First-principles data

monoclinic SnGeSi₆ (Cm), +0.8% biaxial strain in the (010) plane
functional: PET-MAD-S 1.6 (machine-learned potential)
volume: 22.4 Å3/atom

tetragonal HfTiZr₂O₈ (I4̄2m)
functional: MACE-MPA-0 (machine-learned potential)
volume: 11.4 Å3/atom

orthorhombic WTaSi₄ (Pmma)
functional: SevenNet-0 (machine-learned potential)
volume: 14.4 Å3/atom

VWO5 (Pmn21), -1.2% biaxial strain in the (001) plane
functional: MACE-MPA-0 (machine-learned potential)
volume: 13.3 Å3/atom

rhombohedral SnGeSi₃ (R3m)
functional: PET-OMat-S (machine-learned potential)
volume: 23.9 Å3/atom

tetragonal ScInN₂ (P4/mmm)
functional: PBE
volume: 12.2 Å3/atom

cubic Mg₇Hf (Fm3̄m)
functional: PBE
volume: 22.5 Å3/atom

hexagonal SiGe (P6₃/mmc)
functional: PBEsol
volume: 17.7 Å3/atom

wurtzite CdTe (P6₃mc)
functional: PET-OMAD-S (machine-learned potential)
volume: 34.3 Å3/atom
experimental value: CdTe (F-43m): volume 34.01 Å³/atom (diffraction)

trigonal Sc₂AlN₃ (P3̄m1)
functional: MACE-MPA-0 (machine-learned potential)
volume: 10.5 Å3/atom

D023 ZrAl₃, +3% biaxial strain in the (001) plane
functional: r²SCAN
volume: 18.0 Å3/atom
experimental value: unstrained ZrAl3 (I4/mmm): volume 17.28 Å³/atom (diffraction)

tetragonal WO3 (P4/ncc), +3.6% biaxial strain in the (001) plane
functional: MACE-MPA-0 (machine-learned potential)
remark: doubtful
volume: 15.2 Å3/atom
experimental value: unstrained WO3 (P4/ncc): volume 13.74 Å³/atom (diffraction)